DFT results

Calculations on MgBrI (space group No. 156) with PBE+D3(BJ) yield a lattice parameter along the a axis of 3.986 Å, a lattice parameter c of 6.528 Å, a mass density of 4.274 g/cm3, an avg. NN distance rNN of 2.771 Å and an average interlayer distance d of 6.528 Å.

Calculations on ordered Zr0.5Ti0.5Si2 (space group No. 13) with DFT-PBEsol yield a lattice parameter along the a axis of 4.873 Å, a lattice parameter b of 8.721 Å and a lattice parameter c of 4.873 Å.

With DFT (r2SCAN), we obtain for Ag_Pt in L11 CuPt (space group No. 166) (6.25% Ag doping) a lattice parameter along the a axis of 2.731 Å, a lattice parameter c of 12.72 Å, an average distance from the dopant site to its 12 nearest neighbors of 2.705 Å and a per-atom volume change ΔV/V0 of 0.345 %.

Experimentally, PtTe2 (P-3m1) has a = 4, c = 5.19 Å (hexagonal). With PBE+D3(BJ), we obtain for PtTe2 (space group P-3m1) a lattice parameter along the a axis of 4.051 Å and a lattice parameter c of 5.079 Å.

Calculations on Sn_Al (site 1 of 4) in Al5Ta3 (space group No. 47) (20% Sn doping) with DFT-PBE yield a lattice parameter along the a axis of 3.880 Å, a lattice parameter b of 4.203 Å, a lattice parameter c of 8.441 Å, an average distance from the dopant site to its 12 nearest neighbors of 2.961 Å and a per-atom volume change ΔV/V0 of 4.979 %.

Measurements on AuHf2 (I4/mmm) find a = 3.231, c = 11.606 Å (X-ray powder diffraction). With DFT-PBEsol, we obtain for AuHf2 (space group No. 139) a lattice parameter along the a axis of 3.209 Å, a lattice parameter c of 11.55 Å, a mass density of 15.46 g/cm3, an avg. NN distance rNN of 2.942 Å and a minimum atomic pair distance r_min of 2.942 Å.

With DFT (r2SCAN), we obtain for In substituting for Sn in KSn2Cl5 (space group I4/mcm) (25% In) a lattice parameter along the a axis of 8.033 Å, a lattice parameter c of 13.98 Å, an average distance from the dopant site to its 2 nearest neighbors of 2.565 Å and a per-atom volume change ΔV/V0 of -0.434 %.

With DFT-PBEsol, we obtain for CdZnSe2 (space group P3m1) a lattice parameter along the a axis of 4.126 Å, a lattice parameter c of 6.838 Å, a mass density of 5.530 g/cm3, an avg. NN distance rNN of 2.492 Å and a minimum atomic pair distance r_min of 2.439 Å.

With rev-vdW-DF2, we obtain for PbSnO2 (space group No. 129) a lattice parameter along the a axis of 3.928 Å, a lattice parameter c of 10.01 Å, a mass density of 7.694 g/cm3, an avg. NN distance rNN of 2.279 Å and an average interlayer distance d of 5.006 Å.

With DFT-PBEsol, we obtain for F_O (next to 3 Cd and 3 Zn) in ZnCdMgO3 (space group No. 156) (1-in-12 replacement) a lattice parameter along the a axis of 3.108 Å, a lattice parameter c of 7.819 Å, an average distance from the dopant site to its 6 nearest neighbors of 2.335 Å and a per-atom volume change ΔV/V0 of 2.080 %.

Calculations on C substituting for N in Ge3N4 (space group I-43d) (1 in 16) with DFT-PBE yield a lattice parameter along the a axis of 6.922 Å, an average distance from the dopant site to its 3 nearest neighbors of 1.926 Å and a per-atom volume change ΔV/V0 of 1.078 %.

With DFT-PBE, we obtain for Si_B in hexagonal Mg3BN3 (1-in-8 replacement) a lattice parameter along the a axis of 3.571 Å, a lattice parameter c of 16.26 Å, an average distance from the dopant site to its 2 nearest neighbors of 1.654 Å and a per-atom volume change ΔV/V0 of 1.188 %.

Calculations on Ti2N2O (space group Cmc21) with DFT-PBEsol yield a lattice parameter along the a axis of 10.02 Å, a lattice parameter b of 5.981 Å, a lattice parameter c of 5.427 Å, a mass density of 2.853 g/cm3, an avg. NN distance rNN of 1.843 Å and an average distance between O and its 2 nearest neighbours of 1.811 Å.

With DFT (r2SCAN), we obtain for P substituting for N (next to 2 Hf and 4 Zr) in HfZr3N4 (space group Cmmm) (25% P) a lattice parameter along the a axis of 6.786 Å, a lattice parameter b of 9.553 Å, a lattice parameter c of 3.339 Å, an average distance from the dopant site to its 6 nearest neighbors of 2.523 Å and a per-atom volume change ΔV/V0 of 13.41 %.

With DFT-PBEsol, we obtain for B_C in zinc-blende SnC (space group No. 216) (1-in-16 replacement) a lattice parameter along the a axis of 5.046 Å, an average distance from the dopant site to its 4 nearest neighbors of 2.204 Å and a per-atom volume change ΔV/V0 of 0.883 %.

When BP (F-43m) is measured, the density is 2.9 g/cm³. Calculations on BP (space group No. 194) with rev-vdW-DF2 yield a lattice parameter along the a axis of 3.210 Å, a lattice parameter c of 7.132 Å, a mass density of 2.180 g/cm3, an avg. NN distance rNN of 1.853 Å and an average interlayer distance d of 3.566 Å.

Calculations on Mg substituting for Al (site 1 of 2) in CdAl2S4 (space group I-4) (1 in 10) with DFT (LDA) yield a lattice parameter along the a axis of 5.418 Å, a lattice parameter c of 10.22 Å, an average distance from the dopant site to its 4 nearest neighbors of 2.411 Å and a per-atom volume change ΔV/V0 of 0.170 %.

Calculations on a (0001) film of GeO2 (about 10 Å thick) with DFT-PBE yield a lattice parameter along the a axis of 5.086 Å, a lattice parameter b of 8.809 Å, an avg. NN distance rNN of 1.770 Å and a thickness between the outermost atoms of 7.191 Å.

Calculations on Cd_Zn in ZnTe (space group No. 216) (1-in-16 replacement) with DFT-PBE yield a lattice parameter along the a axis of 6.206 Å, an average distance from the dopant site to its 4 nearest neighbors of 2.826 Å and a per-atom volume change ΔV/V0 of 1.318 %.

Experiment gives FeNi (tetrataenite, P4/mmm) a density of 8.275 g/cm³ (calculated from cell). Calculations on FeNi (space group No. 187) with DFT-PBEsol yield a lattice parameter along the a axis of 2.476 Å, a lattice parameter c of 4.072 Å, a mass density of 8.796 g/cm3, an avg. NN distance rNN of 2.476 Å and a minimum atomic pair distance r_min of 2.476 Å.

With DFT-PBEsol, we obtain for MnMgN2 (space group No. 122) (remark: doubtful) a lattice parameter along the a axis of 4.510 Å, a lattice parameter c of 8.653 Å, a mass density of 4.047 g/cm3, an avg. NN distance rNN of 1.864 Å and a minimum atomic pair distance r_min of 1.789 Å.

With DFT (r2SCAN), we obtain for Al_Si (site 6 of 8) in ordered Ge0.2Si0.8 (space group No. 8) (1-in-24 replacement) a lattice parameter along the a axis of 12.89 Å, a lattice parameter b of 3.883 Å, a lattice parameter c of 9.508 Å, an average distance from the dopant site to its 4 nearest neighbors of 2.437 Å and a per-atom volume change ΔV/V0 of 0.837 %.

With DFT (r2SCAN), we obtain for ordered Sn0.25Si0.25Ge0.5 (space group No. 25) a lattice parameter along the a axis of 4.125 Å, a lattice parameter b of 4.137 Å and a lattice parameter c of 17.54 Å.

With DFT (r2SCAN), we obtain for Ga_In (site 2 of 3) in In6As5N (space group No. 157) (1-in-18 replacement) a lattice parameter along the a axis of 7.208 Å, a lattice parameter c of 6.802 Å, a mean shortest interatomic distance from the doping site of 1.983 Å and a per-atom volume change ΔV/V0 of -1.360 %.